With HSE06, we obtain for NiPtGe4 in P2/m ((1+1) SL) a volume per atom of 16.3 Å³/atom.

With PBEsol, we obtain for ZrTiMn2Co2 in Imm2 ((1+1) SL) a volume per atom of 12.8 Å³/atom.

With PET-OMat-S (machine-learned potential), we obtain for Cr5Ge in Cmmm a volume per atom of 11.9 Å³/atom.

Calculations on rock-salt CdTe in Fm-3m with optB88-vdW yield a volume per atom of 29.1 Å³/atom. In the lab, CdTe (F-43m) shows a volume of 34.01 Å³/atom (diffraction).

With HISS, we obtain for MgSc2O in R-3m a volume per atom of 17.1 Å³/atom.

With SOGGA, we obtain for cubic antiperovskite Ca3SnO a volume per atom of 21.8 Å³/atom. In experiments on it, the volume is 22.59 Å³/atom (diffraction).

Calculations on CsCl-type RuAl with PBEsol yield a volume per atom of 13.2 Å³/atom. In experiments on it, the volume is 13.39 Å³/atom (diffraction).

Calculations on MoWBC2 in Imm2 ((3+3) SL) with PBEsol yield a volume per atom of 9.2 Å³/atom.